Computed values

formula, symmetry, method, remark, cell volume per atom [A^3/atom], measured
Sn₂Ag₃CuS₄Se₂, "P1, No. 1", GGA-PBEsol, -, 24, -
Fe6Pt2PdNi, P4mm, GGA-PBEsol, -, 12, -
AgPt₂, "P2/m, No. 10", EAM (force field), -, 15, -
AuPdTi₃Zr, "I4/mmm, No. 139", GGA-PBEsol, -, 17, -
In₃CuAgAu, "C2/m, No. 12", r2SCAN meta-GGA, -, 20, -
Ti₂CeO₆, "P3̄1m, No. 162", GGA-PBEsol, -, 12, Ti2CeO6 (C2/c): volume 12.28 Å³/atom (diffraction)
In₈Mg, "I4/mmm, No. 139", r2SCAN+SOC, -, 25, -
Sn₂Rh₂YMg, "C2/m, No. 12", r2SCAN meta-GGA, -, 20, -
CoI₃, "C2/m, No. 12", r2SCAN+rVV10, -, 31, -
Ti2Co2Cu2GaIn, P-4m2, SOGGA, -, 13, -
ZnHg2S3, P1, rVV10, -, 23, -
BaNiIrAs2, F222, r2SCAN meta-GGA, -, 21, -
Cu₂Pt₂Zr₃Hf₅, "Cm, No. 8", MACE-MPA-0 (machine-learned potential), -, 19, -
CsUTiTe5, Pmma, GGA-PBEsol, -, 32, -
Pd₃TiPt₄Si₂Ge₂, "I4mm, No. 107", PET-OMat-S (machine-learned potential), -, 16, -
MoV₃B₄, "Pm, No. 6", SevenNet-0 (machine-learned potential), -, 10, -
SiC, "P4₂/mnm, No. 136", DFT-LDA, -, 11, SiC (R3m): volume 10.36 Å³/atom (diffraction)
IrRh4In5, P4/mmm, MACE-MPA-0 (machine-learned potential), -, 17, -
Hg2GePbP4, I-4, HSE06 hybrid DFT, -, 24, -
Cu₂CaO₃, "Pmmn, No. 59", SevenNet-0 (machine-learned potential), -, 13, -
Hg3Zn3Se2S2Te2, Cm, Stillinger-Weber (force field), -, 26, -
GaInAlScO₆, "R3, No. 146", DFT-LDA, -, 10, -
BiSnIn, "F4̄3m, No. 216", GGA-PBEsol, -, 32, -
GaNi₂V, "P4/mmm, No. 123", GGA-PBEsol, -, 12, GaNi2V (Fm-3m): volume 12.23 Å³/atom (diffraction)
PdY₂Ge, "Amm2, No. 38", MACE-MPA-0 (machine-learned potential), -, 23, -
Y₃Li₅, "Amm2, No. 38", r2SCAN meta-GGA, doubtful, 25, -
Hf2ZnC, P63/mmc, PET-MAD-S 1.6 (machine-learned potential), -, 16, -
Sc5SbAs3S, Imm2, r2SCAN meta-GGA, -, 21, -
Ga₂MgAg₂Y₂, "C2/m, No. 12", r2SCAN+D3(BJ)-ATM+SOC, -, 21, -
TaSr₄SbN₂O₆, "Amm2, No. 38", HSE06 hybrid DFT, -, 15, -
La₃Ba, "R3̄m, No. 166", GGA-PBEsol, -, 37, -
PbIn₅Cu₄Ti₆, "Amm2, No. 38", r2SCAN+rVV10, -, 17, -